DFT results

compound  symmetry  case  method  remark  result  experiment
NaAlAsH  #186  -  MN15-L  -  electron band mass 0.40 m0  -
Si$_{5}$C  #187  -  DFT (PBEsol)  -  average DOS within approximately ±0.4 eV of the Fermi level 0.154 states/eV per atom  -
K2PdH6  Fm-3m  -  DFT (PBEsol)  -  lowest optical phonon frequency at Γ (imaginary shown as negative) 116.0 cm⁻¹; orientationally averaged electronic relative permittivity ε$_{r}$,∞ 2.951; directionally averaged long-wavelength refractive index 1.718; birefringence (n$_{e}$ − n$_{o}$) 0.000  -
BaCa$_{2}$As$_{2}$  #164  -  DFT (r2SCAN)  -  C33 53.96 GPa; C44 30.33 GPa; ν (Hill average) 0.255; speed of sound (longitudinal, polycrystalline) 4.325 km s⁻¹; polycrystalline transverse sound velocity 2.480 km s⁻¹; Θ$_{D}$ (elastic) 255.6 K  -
ordered In$_{0.5}$Al$_{0.5}$BP$_{2}$  #6  -  PET-OMat-S (machine-learned potential)  -  volume 17 Å³/atom  -
RbFeS$_{2}$  #15  -  hybrid DFT (HSE06)  -  average distance from the S site to its 2 nearest neighbors 2.256 Å  -
Ti$_{2}$Zn$_{3}$Ga  #25  -  MACE-MPA-0 (machine-learned potential)  without LO-TO splitting  maximum zone-center phonon frequency (no LO-TO splitting) 262 cm⁻¹  -
Ti2C  R-3m  -  rMS-RPBEl  -  average DOS within approximately ±0.2 eV of the Fermi level 0.662 states/eV per atom; avg. Fermi velocity v$_{F}$ 2.953 10⁵ m/s  -
YbMn$_{2}$Sb$_{2}$  #164  -  r2SCAN+SOC  4f moments left out  average DOS within approximately ±0.2 eV of the Fermi level 0.117 states/eV per atom; largest local magnetic moment (spin contribution) 4.050 Bohr magnetons; maximum on-site orbital magnetic moment (absolute value) 0.010 Bohr magnetons  ordered moment 3.6 μB (for Mn, give or take 0.1, by neutron diffraction)
InGaTe2I2  P1  -  DFT (LDA)  -  highest phonon frequency at q = 0 for the cell used in the calculation 235.7 cm⁻¹; energy of mixing ΔE$_{mix}$ (reference states: InTeI and GaTeI, both in space group C2/m) 8.985 meV atom⁻¹  -
LiInAs  #164  -  PET-OMat-S (machine-learned potential)  without LO-TO splitting  maximum zone-center phonon frequency (no LO-TO splitting) 317 cm⁻¹  -
Y2OH4  R-3m  -  hybrid DFT (HSE06)  -  incompressibility 110 GPa  -
SnO  Pmn21  +0.75% shear strain between [100] and [010]  rVV10  -  E(ε) − E(0) 0.015 meV atom⁻¹; shear stress τ 0.036 GPa  -
Pb2Si3  C2/m  on the lattice of Sn2Si3  DFT (LDA)  -  average DOS within approximately ±0.2 eV of the Fermi level 0.090 states/eV per atom  -
Ag$_{3}$AlB$_{8}$  #191  -  hybrid DFT (HSE06)  -  ΔE$_{f}$ 0.4 eV/atom  -
Mo$_{4}$Pt$_{3}$Ir  #35  -  PET-OMat-S (machine-learned potential)  without LO-TO splitting  maximum zone-center phonon frequency (no LO-TO splitting) 222 cm⁻¹  -
wurtzite magnesium telluride  -  +1.5% [11$\bar{2}$0]/[0001] shear strain  DFT (r2SCAN)  -  average distance from each atom to its closest neighbor 2.795 Å; minimum first-shell distance around Te 2.795 Å; largest Te–ligand distance in the first coordination shell 2.803 Å  -
BaSe$_{3}$ (barium triselenide)  #113  -  hybrid DFT (HSE06)  -  volume 29 Å³/atom  volume 28.15 Å³/atom (diffraction)
BiO2  C2/c  -  DFT (LDA)  -  volume 14 Å³/atom  volume 13.98 Å³/atom (diffraction)
TaAu  #129  -  DFT (r2SCAN)  doubtful  average DOS within approximately ±0.2 eV of the Fermi level 0.706 states/eV per atom  -
ordered Mg$_{0.8}$Zn$_{0.2}$S$_{0.8}$Te$_{0.2}$  #82  -  DFT (PBEsol)  -  ΔE$_{f}$ -1.2 eV/atom  -
LuNiCuZn  #160  -  r2SCAN+rVV10  -  product of resistivity and electron mean free path in the ab plane 7.662 10⁻¹⁶ Ω m²; product of resistivity and electron mean free path along the c direction 15.81 10⁻¹⁶ Ω m²  -
GeSi3  P-4m2  -0.75% biaxial strain in the (001) plane  GFN1-xTB (tight binding)  -  E(ε) − E(0) 1.006 meV atom⁻¹; average in-plane normal stress (+ tensile, − compressive) -0.960 GPa  -
Au2CaSiS4  Pmn21  -  hybrid DFT (HSE06)  doubtful: it includes the strain energy of another functional's geometry  ΔE$_{f}$ -0.8 eV/atom  -